First-principles data

At the r2SCAN level, a (11-20) film of ScYN2 (about 8 Å thick) shows an electron affinity (EA) of 1.60 eV.

According to PBEsol, the (11-20) face of InGaP2 (space group #156) (8.0 Å film) has an electron affinity (EA) of 3.82 eV.

At the HSE06 level, a (11-20) film of MgTe (about 9 Å thick, with Se for the outermost Te) shows an electron affinity (EA) of 3.13 eV.

At the HSE06 level, a sheet of As2Te3 (space group #12) (2 layers) shows an electron affinity (EA) of 4.16 eV.

At the revPBE level, the (100) face of HfO2 (space group #137) (3.6 Å film) shows an electron affinity (EA) of 2.07 eV. Experiment gives HfO2 (phase not stated) an electron affinity of 2.7 eV.

According to r2SCAN, the (001) face of InTaS2Se2 (space group #14) (6.3 Å film) has an electron affinity (EA) of 4.99 eV.

At the vdW-DF-cx level, a (10-11) film of CaZn2Sb2 (about 14 Å thick, with Cd for the outermost Zn) shows an electron affinity (EA) of 3.38 eV.

According to HSE06@PBE, the (110) face of chalcopyrite ZnSiP2 (space group #122) (3.8 Å film) has an electron affinity (EA) of 4.04 eV.

At the PBEsol level, the (010) surface of GeSc2Se2Te2 (space group Imm2) (8.6 Å film) shows an electron affinity (EA) of 4.24 eV.

According to PBE, the (11-20) surface of LaYO3 (space group P-3m1) (3.8 Å film) has an electron affinity (EA) of 0.83 eV.

At the PBE level, the (11-20) face of greenockite (CdS) (6.3 Å film) shows an electron affinity (EA) of 4.09 eV. Experimentally, CdS (P63mc) has an electron affinity of 4.8 eV (single crystal, photoemission).

According to PBE+D3, a sheet of 2H epsilon-GaSe (2 layers) has an electron affinity (EA) of 4.04 eV. In the lab, GaSe (phase not stated) shows an electron affinity of 3.35 eV.

At the PBEsol level, the (110) face of chalcopyrite CuGaSe2 (5.9 Å film) shows an electron affinity (EA) of 4.74 eV. In experiments on CuGaSe2 (I-42d), the electron affinity is 4 eV.

According to LAK, the (110) face of Cd3SSe2 (space group #36) (4.2 Å film) has an electron affinity (EA) of 3.70 eV.

According to HSE06@PBE, the (0001) face of α-quartz SiO2 (space group #154) (7.3 Å film) has an electron affinity (EA) of 4.34 eV. In the lab, SiO2 (amorphous) shows an electron affinity of 0.9 eV (298 K).

According to AM05, a neutral vacancy on the W sublattice in a sheet of WSSe (36-atom cell) (remark: doubtful) has an electron affinity (EA) of 5.34 eV.